First-principles data

Q: What does DFT-LDA give for trigonal Al₂BAs₃ [P3m1] (at the lattice parameters of Al₂BP₃)?
A: The theoretical minimum vertical band gap is 0.852 eV.

Task: estimate the DFT (PBEsol) result for InScN2 [P3m1].
Answer: bulk modulus K 139 GPa

Task: estimate the DFT (PBEsol) result for InGaN2 [P3m1] (-1.2% biaxial strain in the (0001) plane).
Answer: speed of sound (longitudinal, polycrystalline) 6.242 km/s, vt (polycrystal) 3.269 km/s and Debye temperature ΘD from the average sound velocity 461.4 K

Task: estimate the PBE0@PBE result for rhombohedral ZrSiC₂ [R3m].
Answer: theoretical E_gap 2.44 eV

Q: What does HSE06@PBE give for KF [Fm-3m]?
A: The theoretical E_gap is 8.41 eV.
In experiments on KF (Fm-3m), the band gap is 11.0 eV.

Task: estimate the DFT (PBEsol) result for tetragonal ordered BaMo₀.₅W₀.₅O₄ [I4̄].
Answer: optical anisotropy Δn (ne − no) 0.000

Q: What does GW (G0W0@PBE) give for rutile SnO₂ (ε_biax = -2% in the (001) plane)?
A: The theoretical E_gap is 2.57 eV.
Measurements on unstrained SnO2 (rutile, P42/mnm) find a band gap of 3.54 eV (298 K, direct).

Q: What does DFT (PBEsol) give for cubic RhCuAl₂ [Fm3̄m]?
A: The a-axis lattice constant is 5.942 angstrom, the ρ is 6.978 g/cm^3 and the mean NN distance is 2.573 angstrom.

Q: What does DFT (PBEsol) give for L12 PtAu₃?
A: The highest Γ-point phonon frequency of the simulation cell is 162.9 cm-1 and the mixing energy relative to Pt and Au in the Fm3̄m structure is 41.93 meV atom⁻¹.

Task: estimate the DFT-LDA result for B2 NiAl [Pm-3m].
Answer: cell volume per atom 11.4 Å3/atom
Measurements on NiAl (Pm-3m) find a volume of 11.96 Å³/atom (diffraction).

Q: What does DFT (PBEsol) give for CuZn [Pm-3m] (on the lattice of AuZn)?
A: The bulk modulus K is 35 GPa.
As measured, unstrained CuZn (Pm-3m) has a bulk modulus of 116.2 GPa (298 K, adiabatic).

Task: estimate the SevenNet-0 (machine-learned potential) result for tetragonal AlIn₂N₂P [I4̄m2] (remark: doubtful: it relaxed to a cell whose proportions differ from the given one's by over 8%).
Answer: stiffness matrix element C44 4.22 GPa, ν (Hill average) 0.428 and empirical Vickers hardness estimate 2.208 GPa

Task: estimate the DFT (PBEsol) result for tetragonal RhIrAl₂ [P4/mmm] (at the lattice parameters of RhNiAl₂).
Answer: ρ(300 K) 4.8 μΩ cm

Q: What does DFT (PBE) give for cubic LuH₂ [Fm3̄m] (at the lattice parameters of ScH₂)?
A: The DOS within ~0.2 eV of EF is 0.175 states/eV per atom and the mean magnitude of the group velocity on the Fermi surface is 7.584 10⁵ m/s.

Q: What does DFT (PBEsol) give for hexagonal VB₂?
A: The Debye temperature ΘD from the average sound velocity is 1168 K.
As measured, VB2 (P6/mmm) has a Debye temperature of 880 K.

Q: What does DFT (PBE) give for cubic Fe [Fm3̄m] (remark: doubtful)?
A: The DOS within ~0.4 eV of EF is 1.641 states/eV per atom.

Task: estimate the DFT (PBE) result for Ni2In-type Mg₂Sn.
Answer: DOS within ~0.2 eV of EF 0.357 states/eV per atom

Task: estimate the WC result for fluorite-type CoSi₂ (uniaxial strain ∥ [001]: +1.5%, transverse dimensions constant).
Answer: DOS within ~0.2 eV of EF 0.343 states/eV per atom and mean magnitude of the group velocity on the Fermi surface 7.457 10⁵ m/s

Task: estimate the DFT (PBEsol) result for NaLi3I4 [Pm-3m].
Answer: bulk modulus K 21 GPa

Q: What does DFT (PBEsol) give for beta-Sn [I4₁/amd] (pressure: 4.5 GPa) (remark: without LO-TO splitting)?
A: The maximum zone-center phonon frequency (no LO-TO splitting) is 153 cm-1.
Experiment gives Sn (β-Sn, I41/amd) a highest zone-centre phonon of 126.6 cm⁻¹ (Γ5 mode, zero-pressure value of fit to pressure data, Raman spectroscopy).

Q: What does PBE+U give for zinc-blende ZnS?
A: The theoretical E_gap is 2.65 eV.
Measurements on it find a band gap of 3.6 eV (β, 0 K).

Q: What does r2SCAN meta-GGA give for InGaNAs [P3m1]?
A: The DOS within ~0.2 eV of EF is 0.220 states/eV per atom.

Task: estimate the DFT-LDA result for bct In (uniaxial strain ε = -2.4% along [100]).
Answer: DOS within ~0.2 eV of EF 0.423 states/eV per atom, mean magnitude of the group velocity on the Fermi surface 15.50 10⁵ m/s, polarization-averaged intraband plasma energy 11.05 eV and orientation-averaged ρλ product 6.726 10⁻¹⁶ Ω m²
In experiments on unstrained In (I4/mmm), the plasma energy is 10.9 eV (unrestricted Drude plus two-Lorentz fit).

Q: What does PET-OMat-S (machine-learned potential) give for hexagonal AgCu₂In [P6̄m2]?
A: The minimum optical phonon frequency ω_min at the Γ point (imaginary modes negative) is 86.34 cm-1.

Q: What does r2SCAN meta-GGA give for hexagonal ZrTaNb₂N₄ [P6̄m2] (remark: without LO-TO splitting)?
A: The maximum zone-center phonon frequency (no LO-TO splitting) is 657 cm-1.

Q: What does DFT (PBEsol) give for CdHgSSe [P3m1]?
A: The isotropic shear modulus μ (Hill approximation) is 14.92 GPa, the modulus of elasticity (Hill average) is 41.08 GPa, the stiffness matrix element C11 is 76.82 GPa, the stiffness matrix element C12 is 48.23 GPa, the stiffness matrix element C13 is 40.02 GPa and the stiffness matrix element C33 is 88.45 GPa.

Q: What does PBE+D3(BJ) give for blue gold (AuIn₂) (uniaxial strain ε = +0.5% along [001])?
A: The cell volume per atom is 23.9 Å3/atom.
In the lab, unstrained AuIn2 (Fm-3m) shows a volume of 22.91 Å³/atom (diffraction).

Task: estimate the SCAN result for nitratine (NaNO3) [R-3c] (at 5 GPa).
Answer: cell volume per atom 10.7 Å3/atom
In the lab, NaNO3 (R-3c) at ambient pressure shows a volume of 12.28 Å³/atom (diffraction).

Q: What does GW (G0W0@PBE) give for GaAs (uniaxial strain ε = -2.4% along [110])?
A: The theoretical E_gap is 1.28 eV.
When unstrained GaAs (F-43m) is measured, the band gap is 1.42 eV (300 K).

Task: estimate the DFT (PBEsol) result for rhombohedral CsLaS₂ [R3̄m] (remark: doubtful).
Answer: hole effective mass (harmonic mean over directions) 0.763 m_0

Q: What does DFT (PBEsol) give for TiAgCuW [P4mm]?
A: The DOS within ~0.2 eV of EF is 0.848 states/eV per atom, the mean magnitude of the group velocity on the Fermi surface is 3.061 10⁵ m/s, the electron spin polarization in an energy window around EF is -4.43 %, the stiffness matrix element C11 is 263.7 GPa, the stiffness matrix element C12 is 126.9 GPa and the stiffness matrix element C13 is 138.2 GPa.

Q: What does GFN1-xTB (tight binding) give for 2H-SiC [P63mc] (+1.5% biaxial strain in the (10-10) plane)?
A: The energy relative to the unstrained structure is 7.123 meV atom⁻¹ and the average in-plane stress (tensile positive) is 6.619 GPa.